First-principles data

DFT-PBE predicts that Na2PtC2 [P-3m1] has a volume of 18.8 Å³/atom.
DFT-PBEsol predicts that Pb2TiNbO6 [P4/mmm] (-2.25% biaxial strain in the (001) plane) has a density of states within about 0.2 eV of the Fermi level of 0.245 states/eV per atom.
DFT-PBEsol gives GaAl2As2Bi [P3m1] an elastic constant C33 of 117.6 GPa, an elastic constant C44 of 26.84 GPa, a Poisson's ratio (Hill average) of 0.278, a longitudinal speed of sound in a polycrystal of 4.339 km/s, a transverse speed of sound in a polycrystal of 2.405 km/s and an elastic Debye temperature of 270.5 K.
DFT (r2SCAN) gives Ni2AuIn3 [Cmmm] a density of states within about 0.2 eV of the Fermi level of 0.492 states/eV per atom.
rSCAN predicts that ZrSnGe3SiN8 [Pm] (remark: doubtful) has a hole mass (harmonic mean over directions) of 2.083 m_e.
DFT (LDA) gives InAl3PAs3 [Pm] (-2.4% uniaxial strain along [001]) a mean electron effective mass of 0.27 m_e.
DFT-PBE gives B2 MgAg [Pm-3m] ((001) plane strained biaxially by +3%) a density of states within about 0.2 eV of the Fermi level of 0.293 states/eV per atom, a mean Fermi velocity of 12.48 10⁵ m/s, an energy relative to the unstrained cell of 7.161 meV/atom and a mean in-plane stress, positive in tension of 2.454 GPa.
PBE+D3(BJ) predicts that Pt2S2SeTe [Pm] has a formation energy of -0.30 eV/atom.
DFT-PBEsol gives K4InTaCl12 [R-3m] ((0001) plane strained biaxially by -3%) (remark: doubtful) a mean electron effective mass of 1.47 m_e.
DFT-PBEsol gives Fe2Pt3Mn3 [P4mm] (remark: doubtful) a net magnetic moment of 0.47 μB/atom.
PET-MAD-S 1.6 (machine-learned potential) gives rock-salt ScBi [Fm-3m] a volume of 27.3 Å³/atom.
SCAN gives Mg2HgSn2S5 [I4/mmm] (in the Mg2PbSn2S5 lattice) a density of states within about 0.2 eV of the Fermi level of 0.191 states/eV per atom.
DFT-PBE gives Pb2F2ClBr [P4mm] (uniaxial strain ε = -1.5% along [100]) a mean electron effective mass of 0.46 m_e.
vdW-DF-cx predicts that InAlPCl [R3m] has a formation energy of -0.61 eV/atom.
DFT (r2SCAN) predicts that HfTaMoC3 [P-3m1] has a density of states within about 0.4 eV of the Fermi level of 0.336 states/eV per atom.
rev-vdW-DF2 gives PbBrI [P3m1] a lattice constant a of 4.494 Å, a lattice constant c of 6.640 Å, a density of 5.919 g/cm³ and a mean distance to the nearest neighbour of 3.127 Å.
DFT-PBEsol gives antiperovskite Sr3SnO [Pm-3m] a shear modulus (Hill average) of 38.76 GPa, a Young's modulus (Hill average) of 91.90 GPa, an elastic constant C11 of 96.16 GPa, an elastic constant C12 of 24.98 GPa, an elastic constant C44 of 41.03 GPa and a Poisson's ratio (Hill average) of 0.185.
DFT-PBEsol gives ordered Ge0.1Si0.9 [R3m] a hole mass (harmonic mean over directions) of 0.206 m_e.
DFT-PBEsol gives SbFeO3 [R3c] (no spin) (remark: doubtful: it includes the strain energy of another functional's geometry) an energy relative to the ferromagnetic start of 130.9 meV per Fe atom.
DFT-PBEsol predicts that YTiGe [P4/nmm] ((001) plane strained biaxially by -1.2%) has a volume of 20.0 Å³/atom. Measurements on unstrained YTiGe (P4/nmm) find a volume of 20.85 Å³/atom (diffraction).
DFT (r2SCAN) predicts that CsSbP2O8 [P-3] (uniaxial strain ε = -0.8% along [0001]) has a mean electron effective mass of 1.05 m_e.
DFT-PBEsol gives Tl2Au2SnS4 [Ibam] a hole mass (harmonic mean over directions) of 0.991 m_e.
PBE+D3(BJ) predicts that ZnO [F-43m] has a formation energy of -1.45 eV/atom. As measured, ZnO (zincite, P63mc) has a formation enthalpy of -348.28 kJ/mol (298 K).
PBE+D3(BJ) predicts that AuVO2 [R-3m] (+2.25% uniaxial deformation along [0001], cell otherwise fixed) has a mean distance to the nearest neighbour of 2.151 Å, a shortest distance from O to its first shell of neighbours of 1.930 Å and a longest distance from O to its first shell of neighbours of 1.930 Å.